First-principles data

formula  symmetry  case  measured  theory  remark  result
Al4GaAu3La2  No. 21  -  -  DFT-PBEsol  -  density of states within about 0.4 eV of the Fermi level 0.456 states/eV per atom
Pt4S3Te5  No. 156  Se replacing Te (site 2 of 5), on 1 of 20 sublattice sites  -  HSE03  -  density of states within about 0.4 eV of the Fermi level 0.278 states/eV per atom
TlHgCl  -  thin film exposing the (100) face, slab thickness of about 9 Å, indexed in the ordered cell, Cl atoms nearest the surface replaced with F  -  SCAN+rVV10  -  ionization energy 5.09 eV
Ga2InTeSe2  No. 1  neutral In vacancy (next to 1 Ga and 3 Se), vs. pure elements, 36 atoms/cell  -  rVV10  -  formation energy 2.28 eV
Al4InPt3Ca2  No. 115  Y replacing Ca, Y doping level: 12.5%  -  DFT (r2SCAN)  -  lattice constant a 4.237 Å; lattice constant c 10.86 Å; mean distance from the doped site to its 16 nearest neighbours 3.331 Å; change in volume per atom -0.252 %
AlAu5Pd6  No. 71  neutral Pd vacancy (next to 2 Al, 6 Au and 5 Pd), 24-atom host supercell  -  DFT (r2SCAN)  -  density of states within about 0.4 eV of the Fermi level 0.354 states/eV per atom
iron digermanide  No. 136  -  -  DFT (LDA)  -  reflectance at 589 nm 45.94 %; refractive index at 589 nm 4.646; extinction coefficient at 589 nm 1.581; refractive index at 193 nm 1.269; extinction coefficient at 193 nm 2.667
Al4Cu2Ir2Ru  No. 119  -  -  DFT-PBEsol  -  elastic constant C33 200.5 GPa; elastic constant C44 17.98 GPa; Poisson's ratio (Hill average) 0.424; longitudinal speed of sound in a polycrystal 4.634 km/s; transverse speed of sound in a polycrystal 1.684 km/s; elastic Debye temperature 227.8 K
ZnRhMg  -  thin film exposing the (001) face, ~14 Å thick, indexed on the ordered crystal's axes  -  rev-vdW-DF2  -  work function 3.94 eV
Mn2Co3Al  Cmmm  (010) surface, 11.9 Å film  -  optB88-vdW  -  net magnetic moment 1.36 μB/atom
Mg5Zn  R32  Ga substituting for Zn, 1 in 8  -  DFT (r2SCAN)  -  density of states within about 0.4 eV of the Fermi level 0.314 states/eV per atom
Ca3STe2  P-3m1  neutral Ca interstitial, 24-atom cell, from the pure elements  -  hybrid DFT (HSE06)  doubtful: it includes the strain energy of another functional's geometry  formation energy 4.28 eV
perovskite SrIrO3  Pnma  (100) surface, 11.2 Å film  SrIrO3 (orthorhombic perovskite, Pnma): work function 5.3 eV (film, XPS secondary electron cut-off)  MS-B86bl  doubtful: the cells may differ in a second way, such as a distortion that only some of them made, so their differences needn't come from the stated change  work function 4.81 eV
CuYS2  No. 14  Ba replacing Y, on 1 of 8 sublattice sites  -  DFT (r2SCAN)  -  lattice constant a 6.458 Å; lattice constant b 7.054 Å; lattice constant c 6.815 Å; mean distance from the doped site to its 11 nearest neighbours 3.175 Å; change in volume per atom 3.546 %
FeCo  No. 187  -  Fe0.5Co0.5 (alloy): ordered moment 2.9 μB (for Fe, neutron diffraction)  r2SCAN+rVV10  -  density of states within about 0.4 eV of the Fermi level 0.977 states/eV per atom; spin polarisation near the Fermi level -73.08 %; largest spin moment on one atom 2.769 μB
FeN4  P-1  C substituting for N (3-fold site), 1 in 28  -  DFT-PBEsol  -  density of states within about 0.4 eV of the Fermi level 0.289 states/eV per atom; spin polarisation near the Fermi level -34.01 %; net spin moment of the cell 1.871 μB; largest spin moment on one atom 0.415 μB
GaCuNiRh  -  thin film exposing the (110) face, thickness ≈ 8 Å, Au substituted for the outermost Cu  -  hybrid DFT (HSE06)  -  work function 5.06 eV
(110)-oriented cubic cesium potassium antimonide surface  -  film thickness 6.0 Å  bulk CsK2Sb (Fm-3m): band gap 1.0 eV  HSEsol  -  calculated band gap 0.56 eV
Ir5Rh3  Cmmm  Ag substituting for Rh (next to 10 Ir and 2 Rh), 1 in 12  -  DFT-PBEsol  -  density of states within about 0.4 eV of the Fermi level 1.096 states/eV per atom
MgSnP  -  (10-11) film, about 8 Å thick (on the ordered crystal's own axes), with Pb for the outermost Sn  -  DFT-PBEsol  -  density of states within about 0.2 eV of the Fermi level 0.503 states/eV per atom
InNi2U2  No. 127  -  -  BEEF-vdW  -  calculated band gap 0.00 eV
Pd2GdSiGe  No. 63  -  -  hybrid DFT (HSE06)  -  volume 17.8 Å³/atom
(100)-oriented InPd7 surface  No. 139  film thickness 7.8 Å  -  vdW-DF-cx  -  work function 4.95 eV
Pt3Ni2Al  Cmmm  -  -  EAM (force field)  -  volume 13.4 Å³/atom